DFT results

We ran mBEEF on the strontium calcium bismuth oxide SrCa4Bi2O2 in Pmm2 and found that its hole mass (harmonic mean over directions) is 0.225 m_e and its energy of mixing from Sr5Bi2O2 and Ca5Bi2O2 in the P4/mmm structure is 9.532 meV/atom.
When Cu2NiSiO4 in P2/m (-0.8% uniaxial strain along [001]) is calculated with HLE17, the net magnetic moment is 0.25 μB/atom.
We ran DFT (LDA) on Mg6 S5 Se1 in C2/m (remark: doubtful: it includes the strain energy of another functional's geometry) and found that its formation energy is -1.54 eV/atom.
We ran LDA (VWN) on the barium iridium telluride BaIrTe in P-6m2 and found that its resistivity times mean free path, ρλ (along c) is 67.09 10⁻¹⁶ Ω m².
We ran DFT-PBEsol on the sodium gallium indium bromide NaGaIn2Br6 in R-3 and found that its formation energy is -0.96 eV/atom.
Experimentally, unstrained MoP (P-6m2) has a volume of 14.35 Å³/atom (diffraction). When WC-type MoP ((11-20) plane strained biaxially by +2%) is calculated with DFT-PBEsol, the volume is 14.5 Å³/atom.
When Cs2TeO4 in I4/mmm is calculated with DFT-PBEsol (remark: without LO-TO splitting), the highest zone-center phonon frequency is 716 cm-1.
When ordered SrTe0.6S0.2Se0.2 in Cm is calculated with DFT-PBEsol, the volume is 32.8 Å³/atom.
When Zn7Al intermetallic in Fm-3m is calculated with DFT-PBEsol (remark: without LO-TO splitting), the highest zone-center phonon frequency is 316 cm-1.
When ordered Mg2Ta0.5Nb0.5N3 in C2 is calculated with DFT-PBEsol (remark: without LO-TO splitting), the highest zone-center phonon frequency is 707 cm-1.
When ordered Cd0.5Hg0.5S0.875Se0.125 in P3m1 is calculated with optB88-vdW, the volume is 27.0 Å³/atom.
When As1 In1 Te1 Zn1 in R3m is calculated with DFT-HSE06, the lattice constant a is 7.503 Å, the lattice constant b is 4.332 Å, the lattice constant c is 7.519 Å, the density is 5.516 g/cm³, the mean distance to the nearest neighbour is 2.554 Å and the mean distance from As to its 4 nearest neighbours is 2.589 Å.